Simulation summary

VMoCoNi$_{3}$ [C2] | PET-OMat-S (machine-learned potential) | ΔH$_{f}$ -0.1 eV per atom
Ga$_{2}$AsSb [P3m1] | PBEsol (remark: doubtful: it includes the strain energy of another functional's geometry) | ΔH$_{f}$ -0.2 eV per atom
hexagonal cesium magnesium chloride | PET-OMAD-S (machine-learned potential) | ΔH$_{f}$ -2.0 eV per atom
KLaHf$_{2}$O$_{6}$ [Imm2] | SevenNet-0 (machine-learned potential) | ΔH$_{f}$ -3.3 eV per atom
TiSiN2O [P21] | LDA | ΔH$_{f}$ -2.0 eV per atom
2H-TaS2 [P63/mmc] | PET-OMAD-S (machine-learned potential) (remark: doubtful: it includes the strain energy of another functional's geometry) | ΔH$_{f}$ -1.1 eV per atom; vs lab value: formation enthalpy -354 kJ/mol (powder, Kubaschewski's thermochemical tables)
GaAlP2 [Pmc21] | PBEsol | ΔH$_{f}$ -0.5 eV per atom
In$_{3}$Al$_{2}$P$_{3}$As$_{2}$ [Cm] | AM05 (remark: doubtful: it includes the strain energy of another functional's geometry) | ΔH$_{f}$ -0.3 eV per atom
NaCu$_{4}$S$_{3}$O [P3m1] | PBEsol | ΔH$_{f}$ -0.4 eV per atom
La$_{4}$HfZr$_{3}$O$_{14}$ [R-3m] | MACE-MPA-0 (machine-learned potential) | ΔH$_{f}$ -3.7 eV per atom
TaMo$_{3}$S$_{8}$ [P-6m2] | r2SCAN+D3(BJ) | ΔH$_{f}$ -1.1 eV per atom
hexagonal rhenium diboride [P6$_{3}$/mmc] | MACE-MPA-0 (machine-learned potential) | ΔH$_{f}$ -0.4 eV per atom
GeSnSiN$_{4}$ [I2$_{1}$2$_{1}$2$_{1}$] | PBE (remark: doubtful: it includes the strain energy of another functional's geometry) | ΔH$_{f}$ -0.1 eV per atom
HfSSe [P3m1] | PBE (remark: doubtful: it includes the strain energy of another functional's geometry) | ΔH$_{f}$ -1.5 eV per atom
Ti$_{2}$VMoN$_{2}$ [Imm2] | PET-OMAD-S (machine-learned potential) | ΔH$_{f}$ -1.1 eV per atom
La$_{3}$LuO$_{6}$ [P3m1] | MACE-MPA-0 (machine-learned potential) | ΔH$_{f}$ -3.6 eV per atom
CuSnO$_{2}$ [P4mm], two-dimensional crystal, layer count 1 | SevenNet-l3i5 (machine-learned potential) (remark: doubtful: it includes the strain energy of another functional's geometry) | ΔH$_{f}$ -0.8 eV per atom
LiAg [I41/amd] | WC | ΔH$_{f}$ -0.2 eV per atom
SnPbZrTiO$_{6}$ [R3m] | MACE-MPA-0 (machine-learned potential) | ΔH$_{f}$ -2.5 eV per atom
ZnSnO2 [Cm] | PBE | ΔH$_{f}$ -1.2 eV per atom
PtNi$_{3}$Al$_{4}$ [P4/mmm] | SevenNet-l3i5 (machine-learned potential) | ΔH$_{f}$ -0.8 eV per atom
YInAlGaO6 [R3] | PBE (remark: doubtful: it includes the strain energy of another functional's geometry) | ΔH$_{f}$ -2.4 eV per atom
Mg2CdSnZn4O8 [P1] | PBE (remark: doubtful: it includes the strain energy of another functional's geometry) | ΔH$_{f}$ -1.6 eV per atom
vanadium disulfide (VS$_{2}$) [P-3m1] | LDA (remark: doubtful: it includes the strain energy of another functional's geometry) | ΔH$_{f}$ -1.1 eV per atom
WMoP2I2 [Pmc21, no. 26] | r²SCAN (remark: doubtful: it includes the strain energy of another functional's geometry) | ΔH$_{f}$ 0.0 eV per atom
CuAl [R-3m] | WC (remark: doubtful: it includes the strain energy of another functional's geometry) | ΔH$_{f}$ -0.1 eV per atom; vs lab value: CuAl (η2, C2/m): formation enthalpy -39.9 kJ/mol
K$_{4}$Ag$_{2}$AsP [Amm2] | PBE | ΔH$_{f}$ -0.4 eV per atom
MgZn$_{3}$O$_{4}$ [Pm] | SevenNet-l3i5+D3(BJ) (machine-learned potential) | ΔH$_{f}$ -1.8 eV per atom
Ag$_{5}$AuIn$_{2}$ [C222] | PET-OMat-S (machine-learned potential) | ΔH$_{f}$ -0.1 eV per atom
Ti$_{2}$Ag [I4/mmm] | PET-MAD-S 1.6 (machine-learned potential) | ΔH$_{f}$ 0.0 eV per atom; vs lab value: formation enthalpy -0.02384 eV/atom (powder, direct synthesis calorimetry)
MgCdZn6O8 [Cm] | r²SCAN | ΔH$_{f}$ -1.7 eV per atom
In$_{2}$Al$_{3}$As$_{4}$Sb [Cm] | PBE | ΔH$_{f}$ -0.3 eV per atom